Calculated properties

CuGaBr4 (P-42c) | HSE06+D3 | computed least direct gap: 3.39 eV | density: 4.52 g/cm³ | energy above competing phases: -35 meV/atom
Cs7KPdP (Pm) | DFT-r2SCAN | volume: 86 Å³/atom
Ni2O(SO4) (I41/amd) | PBE+U | volume: 11 Å³/atom
TiCo2Zn (Fm-3m, #225) | DFT-PBE | net magnetic moment: 0.0 μB/atom
EuSiH2 (Pnma, #62) | DFT-r2SCAN | net magnetic moment: 0.0 μB/atom
LiZnGe (P-6m2, #187) | DFT-r2SCAN | volume: 16 Å³/atom; vs experiment: volume = 16.49 Å³/atom (diffraction)
FeRuO4 (P2/c, #13) | DFT-r2SCAN | density: 6.00 g/cm³ | energy above competing phases: -36 meV/atom | cohesive energy: 5.06 eV/atom | states at Fermi level: 0.02 per eV per atom
SbAs3S6 (P1) | r2SCAN with spin-orbit coupling | valley splitting of the valence edge in r2SCAN: 0.000 meV
CuRhTeSe3 (Pm, #6) | DFT-r2SCAN | volume: 21 Å³/atom
BaSr2SnS4 (P4/mmm, #123) | DFT-r2SCAN | density: 4.09 g/cm³ | energy above competing phases: 83 meV/atom | cohesive energy: 4.49 eV/atom
Sr2MnMoO6 (P21/c) | r2SCAN+U+rVV10 | lesser of the donor's d share of the valence edge and the acceptor's d share of the conduction edge: 53 %
CdNi4Mn7F24 (P2, #3) | r2SCAN+U | largest atomic moment: 4.25 μB | magnetisation: 0.00 T | lead of parallel spins over the best other order: -21 meV per magnetic atom
FeBe3 (I4/mmm, #139) | DFT-r2SCAN | shear modulus: 145 GPa | Young's modulus: 317 GPa
Hf3SbN (Cmcm) | r2SCAN+rVV10 | computed band gap: 0.0 eV
NiSiSe (Pca21, #29) | r2SCAN+rVV10 | volume: 15 Å³/atom
LuHfNS2 (P21/c, #14) | DFT-HSE06 | volume: 18 Å³/atom